Calculated properties

Within r²SCAN, AlYSc2O6 (space group #187) is found to have a volume per atom of 12.3 A^3/atom.
Ti2CaSrO6 (space group #65) was studied in HSE03, where its calculated E_gap equals 3.12 eV.
TiMoSi2 (space group Pmm2) (-0.75% biaxial strain in the (001) plane) was studied in MACE-MPA-0 (machine-learned potential) (remark: doubtful: it relaxed to a cell whose proportions differ from the given one's by over 8%), where its energy difference ΔE with respect to the unstrained lattice equals 1.609 meV/atom and its mean in-plane stress (negative in compression) equals -2.408 GPa.
Within PBEsol, Zn3Cd2S5 (space group #160) (under biaxial strain of +3.6% in the (0001) plane, other dimensions fixed) is found to have a ⟨d_NN⟩ of 2.401 Å, a shortest S nearest-neighbour distance of 2.344 Å and a distance from sulfur to the furthest atom in its first coordination sphere of 2.559 Å.
Within r²SCAN, BaSrHfTiO6 (space group Pmm2) is found to have an average electron effective mass of 0.71 m₀.
Within PBE, ScAl3O6 (space group P-3m1) (at 4 GPa) is found to have a volume per atom of 9.8 A^3/atom.
Ca (space group Im-3m) was studied in PBEsol, where its crystal density equals 1.648 g/cm³, its ⟨d_NN⟩ equals 3.743 Å, its lattice parameter along the a axis equals 4.322 Å and its minimum pair distance r_min around Ca sites equals 3.743 Å. In experiments on it, the density is 1.52 g/cm³ (bcc, 753 K) and a = 4.48 Å (β, bcc, high-temperature phase).
Within PBE, K4ZnBiAs (space group R3m) (+1% biaxial strain in the (10-10) plane, other dimensions held) is found to have a ⟨d_NN⟩ of 3.061 Å, a shortest As nearest-neighbour distance of 2.321 Å and a distance from arsenic to the furthest atom in its first coordination sphere of 2.321 Å.
PbGeAs2 (space group #156) was studied in PBE+D3(BJ), where its lattice parameter along the a axis equals 3.972 Å, its c lattice constant equals 8.715 Å, its crystal density equals 5.993 g/cm³ and its ⟨d_NN⟩ equals 2.535 Å.
SnSi4C5 (space group #156) (+3% axial strain in the [1-100] direction) was studied in GFN1-xTB (tight binding), where its volume per atom equals 11.9 A^3/atom.
Within PBEsol, Ba2CaWO6 (space group I4/m) is found to have a volume per atom of 14.6 A^3/atom. In experiments on Ba2CaWO6 (I4/m), the volume is 14.81 Å³/atom (diffraction).
CoMgSiO4 (space group #62) was studied in r²SCAN, where its maximum spin magnetic moment on a single atom equals 2.710 Bohr magnetons.
Within MACE-MPA-0 (machine-learned potential), Zn2CdMg2Se5 (space group #160) is found to have a formation energy of -0.90 eV per atom.
Within PET-OMat-S (machine-learned potential), delafossite AlCuO2 (space group #166) ((0001)-plane biaxial strain: -0.8%) is found to have a volume per atom of 10.1 A^3/atom. In experiments on unstrained AlCuO2 (R-3m), the volume is 10.04 Å³/atom (diffraction).
Within PBEsol, bcc Rb is found to have a density of states within about 0.2 eV of the Fermi energy of 0.891 states/eV per atom and an average band velocity magnitude at E_F of 7.308 10⁵ m/s.
AlGaNP (space group #156) was studied in PBE, where its volume per atom equals 15.4 A^3/atom.
Within PBE, an ultrathin sheet of SnVSe4 (uniaxial strain ε_xx = -1%, x ∥ shortest lattice vector) is found to have a magnetic moment per atom of 0.13 μ_B/atom.
Within PBEsol+D3, famatinite AlGa3As4 is found to have an average electron effective mass of 0.05 m₀.
PdPtMn2 (space group #47) was studied in revPBE (remark: not the ground state), where its density of states within about 0.2 eV of the Fermi energy equals 0.368 states/eV per atom, its average band velocity magnitude at E_F equals 6.286 10⁵ m/s, its spin polarization near E_F equals -26.02 % and its maximum spin magnetic moment on a single atom equals 4.031 Bohr magnetons. As measured, PdPtMn2 (L1_0 (CuAu-I type), Pt/Pd disordered, P4/mmm) has an ordered moment of 4.093 μB (for Mn, 296 K, neutron powder diffraction).
Within optB86b-vdW, an ultrathin sheet of GaInSe2 (remark: doubtful) is found to have an electron affinity of 4.44 eV.
GaCuO2 (space group #156) was studied in PBE+U+D3(BJ), where its magnetic moment per atom equals 0.05 μ_B/atom.
MoWN2 (space group #164) (-1% axial strain in the [0001] direction) was studied in optB88-vdW, where its density of states within about 0.2 eV of the Fermi energy equals 0.456 states/eV per atom, its average band velocity magnitude at E_F equals 7.065 10⁵ m/s, its energy difference ΔE with respect to the unstrained lattice equals 2.039 meV/atom and its uniaxial stress σ (positive in tension) equals -6.134 GPa.
TaTiZrN3 (space group #164) (P-3m1 chemical order, 0% hetero-pairs) was studied in PBE (remark: doubtful: it includes the strain energy of another functional's geometry), where its formation energy equals -1.42 eV per atom.
Within LDA, MoTi (space group #221) (remark: doubtful: it includes the strain energy of another functional's geometry) is found to have a relative total energy (Pmm2 phase taken as zero) of 37.97 meV/atom.